- AlSeCl7 (P1), at 8 GPa: rVV10 calculated minimum vertical band gap 2.625 eV
- BiGaF6 (R-3, No. 148), biaxial ε∥ = -0.5%, (11-20) plane: PBE0+SOC calculated minimum vertical band gap 6.702 eV
- Li3VO4 (lithium orthovanadate) (C2/m, No. 12), in the Li3TaO4 lattice: rMGGAC calculated minimum vertical band gap 1.840 eV [observed: unstrained Li3VO4 (Pmn21): optical gap = 3.87 eV (single crystal, UV-visible transmission edge)]
- Ba3ZnN2O (P4/mmm, No. 123): HSE06 hybrid DFT calculated minimum vertical band gap 1.315 eV
- AlB4N5 (I-4m2), -0.75% biaxial strain in the (001) plane: GGA-PBEsol calculated minimum vertical band gap 3.618 eV
- CdZn3Se4 (Amm2): HISS calculated minimum vertical band gap 2.537 eV [observed: CdZn3Se4 (alloy, F-43m): band gap = 2.46 eV (film, 15 K, photoluminescence)]
- GaBr2I (C2/m): HISS calculated minimum vertical band gap 2.782 eV
- scheelite-type calcium molybdate: MGGAC calculated minimum vertical band gap 4.147 eV [observed: band gap = 3.79 eV (tetragonal scheelite, powder, UV-vis diffuse reflectance)]